DFT results

Calculations on Na2TlSb4 (space group #55) with r2SCAN+rVV10 yield a compression modulus of 25 GPa.
Calculations on the orthorhombic YVO3(121) surface with the study of adsorption in HSE06 (starting from r2SCAN's structures) yield an adsorption energy E_ads of H2O calculated with the HSE06 hybrid functional of -1.06 eV, an adsorption energy E_ads of NH3 calculated with the HSE06 hybrid functional of -1.21 eV and a H2O adsorption energy minus NH3 adsorption energy with the HSE06 hybrid functional of 0.15 eV.
Calculations on the Sc4SbS2(130) surface (space group #63) with r2SCAN+rVV10 yield an electron work function of 3.39 eV.
With r2SCAN+U, we obtain for Fe3CrV4O16 (space group #5) a total magnetic moment per atom of 0.00 μB per atom.
With r2SCAN, we obtain for the NiAs-type CuSn(11-22) surface a r2SCAN molecular adsorption energy of NH3 of -0.67 eV.
Calculations on AgSn7Ge16O48 (space group #5) with r2SCAN yield a volume of 13.2 A^3/atom.
Calculations on Pd3InSb2 (space group #63) with r2SCAN yield a compression modulus of 115 GPa.
With r2SCAN, we obtain for KBi5Nb4O18 (space group #8) a calculated VBM–CBM gap of 3.23 eV.
Calculations on Zr3Ti2Ga3 (space group P63/mcm) with r2SCAN yield an E_form of -0.59 eV per atom.
Calculations on In3PS2 (space group #71) with r2SCAN yield a ρ of 5.65 g/cm^3, an E_hull (compound itself excluded from the hull) of 117 meV atom⁻¹, an E_coh per atom of 3.22 eV per atom and a N(EF) of 0.25 per eV per atom.
With r2SCAN, we obtain for the CrFe4(101) surface (space group #69) an electron work function of 3.94 eV.
With r2SCAN, we obtain for Ba5SrO6 (space group #12) a compression modulus of 78 GPa.
Calculations on FeB2 (space group #62) with r2SCAN yield a volume of 7.1 A^3/atom. In experiments on FeB2 (P6/mmm), the volume is 8.12 Å³/atom (diffraction).
With the study of doping limits (r2SCAN, against HSE06's band edges), we obtain for Bi2Te2O7 (space group #12) a VBM-referenced Fermi energy at the hole-doping limit of 1.54 eV.
With HSE06, we obtain for MgSb4Te7 (space group #164) a calculated VBM–CBM gap of 0.42 eV.
With r2SCAN, we obtain for La6Ir3Ga (space group Amm2) a volume of 26.6 A^3/atom.
Calculations on Na2Sr6Ni (space group #225) with r2SCAN+rVV10 yield an E_form of 0.03 eV per atom.
Calculations on CaW2O6 (space group #74) (no spin) with HSE06 yield an E_form of -2.30 eV per atom.
With r2SCAN, we obtain for Fe2Zn5 (space group #127) a total magnetic moment per atom of 0.00 μB per atom.
With HSE06, we obtain for ErTa3O9 (space group #11) (remark: 4f levels left out) a calculated VBM–CBM gap of 4.10 eV.
Calculations on CdIr2O6 (space group #162) with r2SCAN yield an elongation of the crystal's equilibrium form of 1, a flatness of the crystal's equilibrium form of 2.01, an area fraction of the dominant facet family in the Wulff shape of 44 %, a weighted surface energy of the Wulff shape of 0.98 J m⁻², an E_form (5 nm NP) of -0.790 eV per atom and a proportion of the equilibrium crystal habit covered by {0001} faces of 9.4 %.
Calculations on TbBiCl6 (space group #38) with r2SCAN+rVV10 yield a compression modulus of 31 GPa.
Calculations on the La5Mn5O16(10-1) surface (space group #1) with r2SCAN yield a surface energy of 1.33 J m⁻².
Calculations on ZnGaSnSb3 (space group #20) with a learned potential, on slabs that it relaxed and DFT didn't yield a mean surface energy γ of the equilibrium morphology (slabs relaxed by ML force field, not by DFT) of 0.72 J m⁻², a Wulff area fraction of the main facet family from slabs relaxed with a machine-learning potential but not with DFT of 18 %, a flatness of the Wulff construction from slabs optimized with a machine-learned interatomic potential and not with DFT of 1.003, an elongation of the Wulff construction from slabs optimized with a machine learning interatomic potential but not with DFT of 1.01 and an ECS sphericity from MLFF-relaxed slabs without DFT relaxation of 0.97.